According to MACE-MPA-0 (machine-learned potential), Cd3Sn2Se2Te3 in #12 has a volume of 29 Å^3/atom. At the OFR2 level, NpAu2Si2 in #139 shows a total magnetic moment per atom of 0.8 μB/atom. At the B3LYP level, Mg2Ta2O7 in #12 shows a theoretical minimum direct energy gap of 5.864 eV. According to DFT-LDA, ZrSn3Se8 in #8 (on the lattice of ZrSn3S8) has a density of states N(E) averaged over approximately E_F ± 0.4 eV of 0.245 states/eV per atom. According to EAM (force field), Co2Pt2Fe in #44 has an arithmetic mean of the Voigt and Reuss shear moduli of 50.31 GPa, a VRH Young's modulus of 139.2 GPa, an isotropic Poisson ratio (VRH) of 0.383, a longitudinal sound velocity v_l (polycrystalline) of 4.220 km/s, a transverse elastic wave velocity in the polycrystal of 1.837 km/s and a θ_D^el of 265.7 K. At the DFT (PBEsol) level, TiVO3 in #161 shows a total magnetic moment per atom of 0.0 μB/atom. In the lab, SiC (R3m) shows a volume of 10.34 Å³/atom (diffraction). At the Vashishta (force field) level, 21H-carborundum in #156 shows a volume of 10 Å^3/atom. At the SevenNet-0 (machine-learned potential) level, CsH3Zn2S2O10 in #12 shows a volume of 14 Å^3/atom. According to rMS-RPBEl, Ti (titanium) in #191 (-0.5% uniaxial strain along [0001]) has a mean magnitude of the group velocity on the Fermi surface of 2.073 10⁵ m/s, an E_strained − E_unstrained of 0.475 meV atom⁻¹ and a uniaxial stress (tension positive) of -1.261 GPa. At the AM05 level, ordered LaIn0.25Ga0.75O3 in #2 shows a theoretical minimum direct energy gap of 3.424 eV. Experiment gives Ba2MoNiO6 (Fm-3m) an ordered moment of 2.04 μB (for Ni, neutron powder diffraction). According to HSE06 hybrid DFT, double perovskite Ba2MoNiO6 in #225 (remark: not the ground state) has a largest on-site spin moment of 1.744 μB. At the PBEsol+DMFT level, ZrNiGe4 in #123 shows a maximum long-time d-shell magnetic moment in the paramagnetic phase of 0.032 μB, a largest instantaneous d-shell magnetic moment of 0.979 μB and a mass enhancement m*/m of 1.026. According to r2SCAN meta-GGA, MgBe3Ge4P8 in #5 (-2.25% biaxial strain in the (001) plane, other dimensions held) has a theoretical energy band gap of 1.1 eV. According to HSE06+D3(BJ), TaMo3Se6Te2 in #156 has a theoretical energy band gap of 0.0 eV. At the r2SCAN meta-GGA level, In2B2As3Bi in #42 shows a density of states N(E) averaged over approximately E_F ± 0.2 eV of 0.420 states/eV per atom. According to HSE06 hybrid DFT, CsYS2 in R-3m has a theoretical energy band gap of 3.1 eV.